Relaxed structures from a DFT study of interstitial Ar in GeO2 (P42/mnm)

They can include metastable forms and reference structures, such as a clean host or a free molecule. Learned potentials proposed many of the starting structures, and made any amorphous part.

A periodic cell (ArGe32O64), relaxed in r2SCAN with forces of up to 0.14 eV/Å left:
97
Lattice="0 8.8233 -5.7402 8.8233 0 -5.7402 -8.8233 0 -5.7402" pbc="T T T"
O 0.479 7.655 -15.723
O -1.454 7.493 -14.312
Ge -0.046 8.768 -14.347
O 0.872 3.66 -12.957
O -0.878 5.299 -12.923
Ge -2.238 6.603 -12.905
Ge 2.221 6.629 -12.928
O -3.524 7.994 -12.927
O 0.853 7.956 -12.917
O 5.236 7.957 -12.928
O 1.031 1.729 -11.547
O -1.344 3.088 -11.474
O 3.057 3.1 -11.499
Ge -0.007 4.444 -11.499
O -3.073 5.74 -11.475
O 1.348 5.783 -11.489
O 5.734 5.753 -11.478
O -5.457 7.101 -11.544
O -1.362 7.486 -11.48
O 3.066 7.484 -11.487
O 7.359 7.481 -11.507
Ge 0 8.819 -11.478
Ge 8.666 8.786 -11.478
O -3.548 3.532 -10.051
O 5.29 3.55 -10.054
O -0.869 5.294 -10.051
Ge -6.583 6.464 -10.052
Ge 2.21 6.622 -10.051
O -0.897 0.854 -10.028
Ge -2.215 2.214 -10.045
Ge 2.161 2.365 -10.049
O 0.86 3.672 -10.021
O -5.277 5.157 -10.02
O 3.542 5.258 -10.049
Ge -2.201 6.611 -10.046
Ge 6.586 6.614 -10.031
O -3.518 7.969 -10.028
O 0.863 7.963 -10.042
O 5.246 7.969 -10.039
O 1.352 1.344 -8.655
O -5.769 7.484 -8.656
Ge -4.424 0.018 -8.601
Ge 4.456 0.057 -8.607
O -3.068 1.364 -8.601
O -5.752 3.033 -8.599
O -1.34 3.085 -8.624
O 3.034 3.098 -8.6
Ge -4.398 4.364 -8.597
Ge 4.426 4.383 -8.624
Ge 8.806 4.442 -8.624
Ge -0.018 4.462 -8.597
O -7.45 5.728 -8.6
O -3.077 5.74 -8.624
O 5.73 5.744 -8.607
O 1.335 5.793 -8.601
O -1.347 7.462 -8.602
O 3.073 7.475 -8.611
Ge 0.008 8.808 -8.601
O -0.827 0.869 -7.188
O 3.555 0.871 -7.177
Ge -2.159 2.222 -7.191
Ge 2.187 2.197 -7.186
Ge 6.646 2.225 -7.163
Ge -6.677 2.251 -7.18
O -3.536 3.544 -7.163
O 5.285 3.529 -7.181
O 0.841 3.552 -7.186
O 3.536 5.168 -7.217
O -5.257 5.273 -7.186
O -0.881 5.282 -7.165
Ge -2.257 6.604 -7.192
Ge 2.258 6.575 -7.181
O -5.278 0.852 -7.131
O 0.863 7.975 -7.131
O -2.949 1.344 -5.767
Ge 4.413 4.385 -5.757
O 1.349 5.723 -5.762
Ge -4.256 0.042 -5.736
Ge 4.408 0.008 -5.738
O 1.342 1.343 -5.746
O 5.77 1.341 -5.739
O 3.059 3.044 -5.749
O -1.327 3.074 -5.737
Ge -4.407 4.419 -5.743
Ge -0.01 4.407 -5.743
Ar -6.62 0.008 -5.019
O -0.838 0.858 -4.299
O 3.545 0.863 -4.301
Ge -2.179 2.211 -4.29
Ge 2.198 2.206 -4.31
O 0.865 3.567 -4.309
O -0.882 5.277 -4.314
O -4.888 1.169 -4.242
O 1.334 1.352 -2.871
O -1.322 3.084 -2.866
O -2.961 1.334 -2.83
O -0.894 0.831 -1.448

A periodic cell (ArGe32O64, charge +2), relaxed in r2SCAN with forces of up to 0.22 eV/Å left:
97
Lattice="0 8.8233 -5.7402 8.8233 0 -5.7402 -8.8233 0 -5.7402" pbc="T T T"
O 0.67 7.796 -15.779
O 3.008 7.516 -14.409
O 1.349 5.71 -14.295
O -1.398 7.491 -14.34
Ge -0.005 8.805 -14.348
O 0.855 3.567 -12.912
O -0.853 5.289 -12.906
Ge -2.192 6.616 -12.903
Ge 2.22 6.638 -12.905
O 5.224 7.934 -12.932
O -3.544 7.979 -12.912
O 0.853 7.957 -12.918
O 1.252 1.526 -11.48
O -1.334 3.064 -11.481
O 3.061 3.127 -11.48
Ge 0.002 4.441 -11.48
O -3.07 5.77 -11.481
O 1.369 5.762 -11.48
O -5.65 7.294 -11.483
O 7.295 7.431 -11.48
O -1.365 7.519 -11.48
O 3.061 7.501 -11.481
Ge 8.52 8.684 -11.48
Ar -6.611 8.819 -11.485
Ge -2.21 2.217 -10.058
O -3.549 3.545 -10.056
O -0.853 5.289 -10.055
Ge -2.193 6.616 -10.058
Ge 2.22 6.638 -10.056
O -3.546 7.979 -10.05
O -0.858 0.856 -10.049
Ge 2.267 2.358 -9.98
O 5.275 3.545 -10.039
O 0.856 3.567 -10.049
O -5.26 5.263 -10.048
O 3.573 5.292 -10.032
Ge -6.672 6.471 -9.981
Ge 6.561 6.575 -10.009
O 5.224 7.934 -10.028
O 0.852 7.957 -10.043
O 1.412 1.316 -8.666
O -5.752 3.122 -8.665
O 1.35 5.709 -8.667
Ge -4.398 0.028 -8.613
Ge 4.426 0.028 -8.608
O -3.004 1.343 -8.621
O -1.336 3.092 -8.644
O 3.071 3.123 -8.556
O 7.487 3.092 -8.576
Ge -4.384 4.416 -8.617
Ge -0.018 4.416 -8.617
Ge 4.44 4.415 -8.605
Ge 8.804 4.417 -8.604
O -3.068 5.742 -8.645
O 5.755 5.741 -8.576
O -1.4 7.492 -8.622
O 3.008 7.516 -8.553
Ge -0.005 8.805 -8.613
O -0.803 0.9 -7.192
O 3.568 0.877 -7.179
O -5.069 1.041 -7.183
Ge 2.2 2.196 -7.165
Ge 6.613 2.217 -7.162
Ge -2.14 2.259 -7.211
Ge -6.557 2.36 -7.241
O -3.548 3.545 -7.182
O 0.848 3.542 -7.189
O 5.273 3.545 -7.165
O -5.251 5.292 -7.19
O -0.855 5.288 -7.183
O 3.563 5.262 -7.173
Ge 2.152 6.47 -7.241
Ge -2.262 6.574 -7.212
O 0.667 7.794 -7.182
Ge 0.008 0.009 -5.74
Ge 4.412 0.001 -5.74
Ge -4.096 0.156 -5.741
O 1.361 1.332 -5.74
O 5.784 1.315 -5.74
O -2.873 1.404 -5.74
O -1.328 3.112 -5.741
O 3.052 3.07 -5.74
Ge -4.392 4.434 -5.741
Ge -0.012 4.4 -5.74
Ge 4.418 4.392 -5.74
O -3.074 5.723 -5.74
O 1.356 5.706 -5.74
O -0.802 0.9 -4.288
O 3.568 0.876 -4.302
O -5.072 1.039 -4.299
Ge 2.2 2.195 -4.315
Ge -2.139 2.259 -4.27
O 0.848 3.541 -4.291
O -0.855 5.288 -4.298
O -3.003 1.343 -2.86
O 1.413 1.315 -2.813
O -0.858 0.856 -1.432

A periodic cell (ArGe32O64, charge +1, atomic moments summing to 1 μB), relaxed in r2SCAN with forces of up to 0.28 eV/Å left:
97
Lattice="0 8.8233 -5.7402 8.8233 0 -5.7402 -8.8233 0 -5.7402" pbc="T T T"
O 0.671 7.795 -15.772
Ge -0.015 4.443 -14.354
Ge -0.005 8.796 -14.352
O 1.357 5.74 -14.324
O -1.401 7.488 -14.338
O 0.867 3.638 -12.937
O -0.861 5.303 -12.909
Ge -2.206 6.616 -12.906
Ge 2.222 6.636 -12.916
O 5.227 7.944 -12.931
O -3.532 7.987 -12.919
O 0.855 7.957 -12.917
O 1.1 1.732 -11.48
O -1.329 3.076 -11.48
O 3.069 3.126 -11.48
Ge 4.426 4.431 -11.481
Ge 0.004 4.453 -11.48
O -3.074 5.757 -11.481
O 1.367 5.778 -11.481
O -5.499 7.087 -11.481
O -1.367 7.511 -11.48
O 3.063 7.499 -11.481
O 7.314 7.454 -11.48
Ge 8.575 8.712 -11.481
Ar -6.604 8.822 -11.488
Ge -2.197 2.216 -10.056
O -3.542 3.53 -10.052
O -0.861 5.303 -10.052
Ge -2.206 6.616 -10.055
O -0.872 0.847 -10.041
Ge 2.213 2.342 -10.015
O 5.285 3.544 -10.047
O 0.868 3.638 -10.024
O -5.271 5.193 -10.023
O 3.574 5.289 -10.033
Ge -6.617 6.489 -10.016
Ge 2.223 6.636 -10.046
Ge 6.565 6.59 -10.016
O 5.227 7.944 -10.029
O -3.533 7.987 -10.042
O 0.856 7.956 -10.044
O 1.391 1.315 -8.665
O -5.794 7.517 -8.667
Ge -4.398 0.037 -8.61
Ge 4.425 0.037 -8.611
O -3.001 1.345 -8.623
O -5.761 3.095 -8.637
O -1.33 3.094 -8.636
O 3.062 3.094 -8.584
O 7.493 3.094 -8.585
Ge -4.387 4.388 -8.607
Ge -0.015 4.443 -8.607
Ge 4.437 4.388 -8.615
O -3.075 5.74 -8.636
O 1.358 5.739 -8.637
O 5.749 5.74 -8.585
O -1.402 7.489 -8.623
O 3.028 7.516 -8.554
Ge -0.005 8.796 -8.61
O -0.806 0.889 -7.191
O 3.565 0.877 -7.178
O -5.068 1.045 -7.191
Ge -2.144 2.244 -7.205
Ge 2.197 2.198 -7.176
Ge 6.626 2.216 -7.165
Ge -6.61 2.344 -7.206
O -3.538 3.544 -7.174
O 0.847 3.545 -7.187
O 5.282 3.53 -7.168
O 3.552 5.191 -7.198
O -5.25 5.289 -7.188
O -0.864 5.289 -7.175
Ge 2.206 6.487 -7.205
Ge -2.258 6.59 -7.205
O 0.667 7.792 -7.19
Ge 0.007 0.004 -5.74
Ge 4.413 0.006 -5.74
Ge -4.15 0.128 -5.74
O 1.357 1.335 -5.74
O 5.786 1.322 -5.74
O -2.891 1.381 -5.74
O -1.326 3.1 -5.741
O 3.054 3.054 -5.74
Ge -0.007 4.402 -5.74
Ge 4.416 4.38 -5.74
O -3.077 5.734 -5.74
O 1.348 5.706 -5.74
O -0.806 0.889 -4.289
O 3.564 0.877 -4.303
O -5.071 1.042 -4.291
Ge -2.143 2.244 -4.276
Ge 2.197 2.198 -4.305
O 0.847 3.544 -4.293
O -0.865 5.289 -4.306
O -3.002 1.346 -2.859
O 1.392 1.315 -2.814
O -0.872 0.847 -1.44

A periodic cell (ArGe32O64, charge +2), relaxed in r2SCAN with forces of up to 0.18 eV/Å left:
97
Lattice="0 8.8233 -5.7402 8.8233 0 -5.7402 -8.8233 0 -5.7402" pbc="T T T"
O 0.904 8.013 -15.785
Ge 0.048 4.527 -14.375
O 1.383 5.828 -14.359
O -1.294 7.506 -14.364
O 0.99 3.649 -12.911
O -0.823 5.29 -12.928
Ge -2.154 6.666 -12.945
Ge 2.253 6.652 -12.918
O -3.502 8.025 -12.928
O 0.927 8.016 -12.941
O 5.32 7.988 -12.934
O -1.269 3.046 -11.514
Ge 0.052 4.443 -11.492
Ge -4.292 4.455 -11.511
Ge 4.468 4.484 -11.477
O -3.039 5.795 -11.531
O 1.385 5.803 -11.483
O 5.765 5.797 -11.457
O -5.666 7.468 -11.499
O -1.314 7.473 -11.503
O 3.116 7.501 -11.484
O 7.472 7.492 -11.472
Ge -0.026 0.046 -11.439
O 3.18 3.119 -11.375
Ge -2.17 2.239 -10.061
O -3.505 3.578 -10.063
O 0.91 3.589 -10.055
O 5.345 3.618 -10.063
O -5.233 5.251 -10.069
O -0.849 5.265 -10.072
Ge -6.567 6.649 -10.063
Ge -2.222 6.576 -10.101
Ge 2.248 6.651 -10.051
O -3.486 7.991 -10.054
O 0.845 7.99 -10.14
O 5.305 8.027 -10.058
O -0.842 0.89 -10.038
Ge 2.226 2.216 -10.026
O 3.589 5.293 -10.046
Ge 6.648 6.662 -10.039
Ge -0.285 8.623 -8.768
Ge -4.371 0.029 -8.622
Ge 0.04 0.015 -8.621
O -3.049 1.395 -8.625
O 1.36 1.374 -8.633
O -5.698 3.058 -8.624
O -1.31 3.088 -8.624
O 3.129 3.066 -8.636
Ge 0.031 4.435 -8.627
Ge 4.481 4.426 -8.642
Ge -4.355 4.458 -8.619
O -3.063 5.769 -8.621
O 1.365 5.818 -8.617
O 5.798 5.811 -8.623
O -1.369 7.307 -8.616
O 3.185 7.428 -8.616
O -5.693 7.476 -8.626
O 1.251 8.624 -7.833
O -5.259 0.908 -7.196
O -0.828 0.883 -7.2
O 3.572 0.863 -7.198
Ge -2.172 2.241 -7.192
Ge 2.231 2.22 -7.244
Ge 6.644 2.226 -7.195
O -3.522 3.592 -7.175
O 0.918 3.597 -7.21
O 5.378 3.606 -7.215
O -5.258 5.27 -7.181
O -0.848 5.275 -7.176
O 3.648 5.252 -7.205
Ge 2.354 6.519 -7.174
Ge -2.23 6.586 -7.138
Ge -6.399 2.368 -7.031
O 0.83 7.658 -6.864
O 3.23 3.125 -5.913
Ge 0.041 0.025 -5.81
Ge 4.449 0.025 -5.763
O -7.442 1.409 -5.782
O -3.068 1.408 -5.766
O 5.765 1.392 -5.752
Ge 0.049 4.448 -5.768
Ge -4.362 0.02 -5.745
O 1.404 1.455 -5.746
O -1.277 3.065 -5.746
O 1.449 5.73 -5.739
Ge 2.476 2.42 -4.509
O -0.957 0.8 -4.389
O 1.023 3.712 -4.372
O -5.253 0.858 -4.323
O 3.526 0.894 -4.305
Ge -2.211 2.262 -4.333
O -0.826 5.303 -4.332
Ar 0.881 1.788 -3.022
Ge -4.381 0.013 -2.887
O -3.041 1.385 -2.893
O -1.276 3.086 -2.899
O -0.908 0.756 -1.473

A periodic cell (ArGe32O64, charge +2), relaxed in r2SCAN with forces of up to 0.25 eV/Å left:
97
Lattice="0 8.8233 -5.7402 8.8233 0 -5.7402 -8.8233 0 -5.7402" pbc="T T T"
O 0.784 7.844 -15.854
O -1.413 7.488 -14.362
O 3.063 7.481 -14.336
Ge -0.034 8.797 -14.348
O -0.845 5.248 -12.962
O 0.869 3.516 -12.905
Ge -2.2 6.591 -12.913
Ge 2.181 6.596 -12.921
O -3.575 7.931 -12.936
O 0.82 7.94 -12.936
O 5.239 7.966 -12.903
Ge 0.047 0.121 -11.484
O -1.334 3.049 -11.48
Ge 0.005 4.401 -11.525
Ge 4.372 4.385 -11.48
O -3.065 5.728 -11.499
O 1.336 5.748 -11.497
O 5.727 5.754 -11.496
O -5.753 7.469 -11.49
O -1.362 7.473 -11.496
O 3.045 7.476 -11.498
Ge -4.42 8.783 -11.491
Ge -0.008 8.806 -11.49
O 0.87 3.538 -10.087
O -5.26 5.235 -10.057
O -0.862 5.272 -10.085
Ge -2.217 6.602 -10.084
Ge 2.194 6.619 -10.079
O -3.582 7.916 -10.052
O 0.825 7.939 -10.054
O 5.236 7.969 -10.056
O -0.854 0.852 -10.046
Ge -2.199 2.226 -10.044
Ge 2.222 2.19 -10.049
O -3.54 3.538 -10.046
O 5.221 3.522 -10.038
O 3.539 5.267 -10.044
Ge -6.508 6.606 -10.013
Ge 6.433 6.606 -9.974
Ge 0.027 4.44 -8.705
O -3.111 5.723 -8.668
O -3.073 1.322 -8.644
O 1.353 1.294 -8.629
O 5.749 1.286 -8.568
O -5.699 2.987 -8.594
O 3.152 2.965 -8.648
O 7.44 3.046 -8.61
O -1.341 3.077 -8.573
Ge -4.446 4.362 -8.619
Ge 4.394 4.367 -8.616
O 5.712 5.72 -8.577
O -7.475 5.77 -8.638
O 1.346 5.799 -8.632
O -1.426 7.511 -8.64
O 3.061 7.494 -8.646
Ge -4.416 8.798 -8.636
Ge -0.019 8.793 -8.622
O 1.254 3.67 -7.436
O -0.887 5.413 -7.277
Ge -2.393 6.623 -7.276
O -5.268 0.84 -7.168
O 3.585 0.81 -7.191
O -0.891 0.874 -7.163
Ge -2.347 2.136 -7.183
Ge 2.327 2.109 -7.2
Ge -6.604 2.195 -7.188
Ge 6.612 2.206 -7.157
O -3.595 3.534 -7.186
O 5.265 3.519 -7.177
O 3.564 5.239 -7.189
O -5.282 5.262 -7.188
Ge 2.322 6.619 -7.23
O 0.781 7.833 -7.115
Ar -0.072 3.289 -6.282
O 1.402 1.283 -5.769
O 1.505 5.683 -5.757
Ge 4.381 0.015 -5.728
O -7.433 1.326 -5.742
O -3.107 1.264 -5.72
O 5.773 1.322 -5.729
O -5.762 3.042 -5.744
O 3.095 3.008 -5.741
O -1.728 3.124 -5.656
Ge 4.417 4.363 -5.747
Ge -0.185 5.99 -5.743
O -1.341 7.407 -5.745
O -5.283 0.815 -4.314
O 3.54 0.847 -4.304
O -0.845 0.887 -4.323
Ge 2.182 2.195 -4.282
O -0.922 5.327 -4.288
Ge -2.286 2.12 -4.237
O 0.963 3.507 -4.148
Ge 4.388 0.011 -2.866
Ge 0.041 4.334 -2.902
O 1.374 1.24 -2.827
O -0.861 0.835 -1.433

A periodic cell (ArGe32O64, charge +1, atomic moments summing to 1 μB), relaxed in r2SCAN with forces of up to 0.23 eV/Å left:
97
Lattice="0 8.8233 -5.7402 8.8233 0 -5.7402 -8.8233 0 -5.7402" pbc="T T T"
O 0.876 7.955 -15.812
O 1.331 5.781 -14.363
O -1.328 7.434 -14.371
Ge 0.031 8.764 -14.379
O 3.071 7.499 -14.344
O 0.839 3.567 -12.919
O -0.873 5.274 -12.918
Ge -2.209 6.618 -12.914
Ge 2.188 6.636 -12.915
O 0.878 7.95 -12.911
O -3.532 7.986 -12.913
O 5.234 8.123 -12.931
O 1.322 1.344 -11.484
O -1.344 3.068 -11.476
O 2.968 3.077 -11.455
Ge -0.011 4.425 -11.485
Ge 4.237 4.426 -11.452
O -3.072 5.766 -11.477
O 1.345 5.765 -11.472
O -5.738 7.489 -11.484
O -1.336 7.45 -11.47
O 3.067 7.497 -11.477
O 7.455 7.504 -11.479
Ge 0.025 8.784 -11.45
O 5.491 6.061 -11.437
O 0.854 3.551 -10.053
O 5.298 3.605 -10.116
O -5.269 5.284 -10.053
O -0.858 0.838 -10.043
Ge -2.193 2.212 -10.041
Ge 2.168 2.191 -10.034
O -3.546 3.574 -10.019
O -0.87 5.261 -10.019
O 3.504 5.263 -10.008
Ge -6.585 6.643 -10.035
Ge -2.224 6.622 -10.043
Ge 2.217 6.644 -10.045
Ge 6.569 6.644 -10.049
O 0.873 7.95 -10.022
O -3.56 7.995 -10.042
O 5.279 8.053 -10.016
Ge -4.423 0.018 -8.593
Ge 4.375 0.069 -8.639
O -3.045 1.332 -8.609
O 1.335 1.336 -8.603
O 5.734 1.4 -8.629
O -1.283 2.99 -8.594
O -5.825 3.073 -8.625
O 3.076 3.052 -8.622
Ge -4.497 4.411 -8.632
Ge 0.081 4.422 -8.634
Ge 4.426 4.402 -8.614
Ge 8.804 4.432 -8.613
O -3.132 5.845 -8.595
O 1.411 5.761 -8.625
O 5.747 5.769 -8.613
O -1.373 7.504 -8.611
O 3.082 7.495 -8.605
Ge 0.008 8.816 -8.594
O -0.829 0.713 -7.191
O -5.277 0.879 -7.168
O 3.528 0.885 -7.17
Ge -2.095 1.975 -7.174
Ge -6.655 2.207 -7.177
Ge 2.219 2.199 -7.173
Ge 6.616 2.217 -7.174
O -3.917 3.316 -7.194
O 0.907 3.552 -7.185
O 5.28 3.561 -7.178
O -5.325 5.283 -7.187
O 3.568 5.267 -7.179
O -0.492 5.525 -7.198
Ge 2.24 6.628 -7.179
Ge -2.325 6.862 -7.179
O 0.861 7.955 -7.168
Ar -2.201 4.423 -6.818
Ge -4.416 0 -5.745
Ge 8.823 0.01 -5.745
Ge 4.38 0.053 -5.71
O -3.05 1.328 -5.735
O 1.339 1.338 -5.736
O 5.742 1.385 -5.729
O -1.088 2.773 -5.697
O 3.061 3.07 -5.732
Ge 0.174 4.41 -5.711
Ge 4.418 4.41 -5.744
O 1.441 5.757 -5.715
O -0.889 5.229 -4.378
O -0.872 0.783 -4.276
O -5.293 0.879 -4.331
O 3.534 0.885 -4.281
Ge -2.164 2.189 -4.306
Ge 2.19 2.19 -4.304
O 0.903 3.57 -4.267
O 1.326 1.34 -2.864
O -1.34 3.066 -2.873
O -0.884 0.848 -1.433

A periodic cell (ArGe32O64, charge +1, atomic moments summing to 1 μB), relaxed in r2SCAN with forces of up to 0.27 eV/Å left:
97
Lattice="0 8.8233 -5.7402 8.8233 0 -5.7402 -8.8233 0 -5.7402" pbc="T T T"
O 0.849 7.951 -15.79
O -1.352 7.463 -14.353
O 3.018 7.455 -14.352
Ge 4.338 8.814 -14.354
O 1.32 5.746 -14.349
Ge -0.015 8.805 -14.35
O 0.858 3.572 -12.904
O -0.883 5.255 -12.91
Ge -2.214 6.612 -12.926
Ge 2.18 6.596 -12.91
O -3.571 7.949 -12.909
O 0.841 7.95 -12.907
O 5.122 7.932 -12.88
O 1.313 1.426 -11.453
O -1.363 3.025 -11.483
O 3.067 3.07 -11.45
Ge -0.033 4.401 -11.475
O -3.083 5.722 -11.504
O 1.315 5.756 -11.457
O -1.371 7.45 -11.454
O 3.031 7.464 -11.467
Ge -0.006 8.807 -11.475
O 5.689 5.741 -11.425
O -5.723 7.431 -11.449
O -0.89 0.799 -10.068
Ge -2.241 2.139 -10.067
O -5.301 5.233 -10.056
O 3.58 5.245 -10.052
Ge -6.65 6.583 -10.052
Ge -2.326 6.577 -10.087
O -3.663 7.929 -10.062
O 5.266 7.967 -10.055
Ge 2.191 2.207 -10.025
O -3.561 3.519 -10.045
O 0.824 3.526 -10.046
O 5.267 3.519 -10.034
O -0.918 5.218 -10.019
Ge 2.243 6.572 -10.046
Ge 6.619 6.62 -10.043
O 0.907 8.028 -10.026
O -1.882 7.741 -8.679
O -3.089 1.315 -8.605
O 1.31 1.341 -8.608
O 5.73 1.309 -8.602
O -1.373 2.935 -8.628
O -5.747 3.077 -8.602
O 3.049 3.056 -8.6
Ge -0.077 4.221 -8.6
Ge -4.443 4.375 -8.607
Ge 4.42 4.39 -8.61
Ge 8.807 4.404 -8.605
O 1.586 5.541 -8.61
O -3.138 5.711 -8.617
O 5.756 5.751 -8.614
O 3.101 7.455 -8.624
Ge 4.414 8.818 -8.607
Ar -0.176 6.77 -8.192
O -0.883 0.819 -7.165
O -5.285 0.867 -7.174
O 3.509 0.853 -7.173
Ge -2.236 2.16 -7.151
Ge 2.183 2.182 -7.178
Ge 6.596 2.189 -7.181
O -3.562 3.523 -7.163
O 0.831 3.503 -7.157
O 5.272 3.525 -7.18
O -5.283 5.258 -7.161
O 3.61 5.254 -7.157
Ge 2.332 6.602 -7.157
Ge -6.593 2.249 -7.134
O -1.103 4.978 -7.132
Ge -2.454 6.583 -7.131
O 1.169 8.264 -7.115
O 5.736 1.309 -5.764
O 3.069 3.063 -5.77
O 1.288 5.792 -5.803
O -1.365 7.419 -5.813
Ge -8.785 0.004 -5.745
Ge -4.448 0.006 -5.745
Ge 4.348 0.005 -5.718
O -3.087 1.305 -5.719
O 1.339 1.352 -5.726
O -1.353 2.972 -5.703
Ge -4.423 4.371 -5.731
Ge -0.055 4.372 -5.736
Ge 4.42 4.374 -5.736
O -5.314 0.858 -4.305
O -0.84 0.864 -4.293
O 3.533 0.87 -4.29
Ge -2.235 2.174 -4.287
Ge 2.237 2.269 -4.339
O 0.868 3.585 -4.317
O -0.886 5.25 -4.303
Ge 0.168 0.254 -2.878
O 1.393 1.511 -2.884
O -1.34 3.027 -2.865
O -0.847 0.835 -1.453

A periodic cell (ArGe32O64, charge +2), relaxed in r2SCAN with forces of up to 0.21 eV/Å left:
97
Lattice="0 8.8233 -5.7402 8.8233 0 -5.7402 -8.8233 0 -5.7402" pbc="T T T"
O 0.776 7.927 -15.77
O -1.372 7.446 -14.34
O 3.029 7.467 -14.35
Ge -0.013 8.804 -14.332
O 0.846 3.486 -12.911
O -0.696 5.199 -12.911
Ge -1.923 6.448 -12.91
Ge 2.187 6.588 -12.911
O 0.812 7.899 -12.91
O 5.235 7.917 -12.911
O -3.486 8.113 -12.911
O -1.37 3.055 -11.468
O 3.022 3.06 -11.462
Ge 4.379 4.403 -11.486
O -2.893 5.56 -11.47
O 1.379 5.696 -11.458
O -1.371 7.447 -11.48
O 3.029 7.466 -11.473
O 7.397 7.491 -11.456
O -5.978 7.633 -11.469
Ge -0.013 8.804 -11.488
Ge 4.398 8.782 -11.485
Ge -0.087 0.025 -11.437
Ge 0.038 4.341 -11.44
O 5.247 3.469 -10.098
O -5.229 5.283 -10.099
O -3.64 7.902 -10.097
O -0.885 0.86 -10.004
Ge -2.205 2.182 -10.035
Ge 2.16 2.18 -10.035
O -3.575 3.473 -9.985
O 0.841 3.505 -10.006
O -0.822 5.261 -10.03
O 3.594 5.281 -9.981
Ge -6.649 6.615 -10.04
Ge -2.221 6.571 -10.038
Ge 2.176 6.615 -10.043
Ge 6.602 6.569 -10.041
O 0.776 7.927 -10.05
O 5.182 7.901 -9.982
Ge 4.452 4.231 -8.67
O -3.077 1.331 -8.604
O 1.329 1.306 -8.596
O 3.034 3.028 -8.603
O -5.8 3.061 -8.62
O -1.374 3.057 -8.596
O 7.453 3.054 -8.614
Ge -4.445 4.404 -8.595
Ge -0.032 4.382 -8.593
O 5.931 5.554 -8.612
O -7.444 5.696 -8.624
O -3.074 5.719 -8.607
O 1.328 5.741 -8.597
O -1.426 7.491 -8.623
O 2.842 7.631 -8.61
Ge -4.425 8.785 -8.596
O -0.886 0.832 -7.171
O 3.55 0.837 -7.17
O -5.286 0.898 -7.171
Ge -6.658 2.2 -7.172
Ge -2.227 2.205 -7.171
Ge 2.181 2.155 -7.171
Ge 6.613 2.163 -7.17
O -3.596 3.526 -7.171
O 0.843 3.531 -7.171
O 5.245 3.463 -7.169
O 3.434 5.048 -7.171
O -5.281 5.269 -7.17
O -0.856 5.287 -7.171
Ge -2.232 6.599 -7.169
Ar 4.378 6.577 -7.167
Ge 1.867 6.751 -7.168
O 0.64 7.992 -7.17
Ge -4.491 0.122 -5.676
O -7.499 1.308 -5.729
O -3.077 1.329 -5.74
O 1.328 1.307 -5.745
O 5.754 1.302 -5.721
O 3.034 3.028 -5.738
O -1.374 3.056 -5.747
Ge 4.448 4.234 -5.671
Ge -0.032 4.38 -5.749
O -3.075 5.718 -5.732
O 1.326 5.74 -5.742
O 3.531 0.889 -4.354
O -0.886 0.86 -4.336
Ge -2.205 2.18 -4.308
Ge 2.159 2.18 -4.305
O 0.841 3.506 -4.336
O -0.822 5.259 -4.312
O -5.291 0.891 -4.248
Ge -0.087 0.026 -2.903
Ge 4.333 0.124 -2.927
O -3.068 1.303 -2.88
O 1.323 1.308 -2.872
Ge 0.038 4.341 -2.902
O -0.894 0.88 -1.43

A periodic cell (ArGe32O64, charge +2), relaxed in r2SCAN with forces of up to 0.22 eV/Å left:
97
Lattice="0 8.8233 -5.7402 8.8233 0 -5.7402 -8.8233 0 -5.7402" pbc="T T T"
O 0.82 7.976 -15.796
O 2.955 7.878 -14.603
O 1.197 5.745 -14.437
O -1.204 7.402 -14.274
Ar 3.319 6.551 -13.441
O 0.866 3.529 -12.924
O -0.8 5.274 -12.914
Ge 0.596 6.455 -12.91
Ge -2.333 6.669 -12.911
O -3.528 8.019 -12.907
O 5.336 8.028 -12.935
O 0.941 8.14 -12.922
O 1.351 1.345 -11.47
O -1.345 3.037 -11.481
Ge -4.43 4.428 -11.47
O 1.281 5.712 -11.46
O -3.06 5.776 -11.47
O 5.732 5.784 -11.491
O -1.215 7.402 -11.548
O -5.741 7.495 -11.511
Ge 0.017 4.237 -11.402
Ge 4.424 8.809 -11.448
O 3.116 7.59 -11.311
O -0.878 0.862 -10.07
O -3.523 3.556 -10.07
Ge -6.645 6.654 -10.126
Ge 2.283 6.667 -10.071
O -3.492 7.983 -10.057
O 0.851 7.978 -10.064
Ge -2.216 2.19 -10.034
Ge 2.254 2.199 -10.042
O 0.905 3.522 -10.004
O 5.336 3.556 -9.994
O -0.872 5.211 -10.049
O 3.568 5.24 -10.037
O -5.285 5.284 -9.999
Ge -2.176 6.593 -10.033
Ge 6.65 6.607 -10.048
O 5.384 8.004 -9.992
Ge 0.003 0.132 -8.655
Ge -4.401 0.022 -8.615
Ge 4.511 0.128 -8.626
O -3.045 1.361 -8.593
O 1.378 1.374 -8.615
O -5.738 3.031 -8.612
O -1.309 3.049 -8.623
O 3.105 3.065 -8.603
Ge -4.343 4.28 -8.61
Ge 0.028 4.426 -8.601
Ge 4.412 4.415 -8.584
O -3.082 5.738 -8.59
O 1.368 5.784 -8.648
O 5.779 5.769 -8.602
O -1.318 7.446 -8.622
O 3.104 7.494 -8.591
Ge 0.024 8.808 -8.608
O -5.248 0.861 -7.171
O -0.852 0.873 -7.174
O 3.61 0.895 -7.167
Ge -6.588 2.174 -7.167
Ge -2.165 2.208 -7.177
Ge 2.26 2.222 -7.173
Ge 6.607 2.186 -7.153
O 0.896 3.566 -7.186
O 5.302 3.582 -7.155
O -0.855 5.263 -7.183
O 3.569 5.292 -7.165
Ge -2.187 6.619 -7.178
Ge 2.218 6.632 -7.21
O 0.871 7.965 -7.181
O -3.466 3.524 -7.148
O -5.334 4.895 -7.077
Ge 0.018 4.41 -5.771
O 1.345 5.768 -5.769
Ge 0 8.822 -5.763
Ge -4.395 0.027 -5.733
Ge 0.017 0.123 -5.696
O -3.023 1.348 -5.741
O 5.769 1.346 -5.731
O 1.383 1.373 -5.743
O -5.72 3.018 -5.725
O -1.294 3.044 -5.74
O 3.086 3.084 -5.732
Ge -4.323 4.34 -5.662
O -1.319 7.45 -5.741
O 0.901 3.519 -4.354
O -0.866 0.865 -4.281
O 3.632 0.927 -4.28
O -5.175 0.951 -4.333
Ge -2.179 2.212 -4.324
Ge 2.257 2.182 -4.305
O -0.894 5.2 -4.328
Ge -0.001 4.234 -2.964
O 1.356 1.346 -2.875
O -3.017 1.393 -2.877
O -1.344 3.038 -2.85
O -0.858 0.846 -1.444
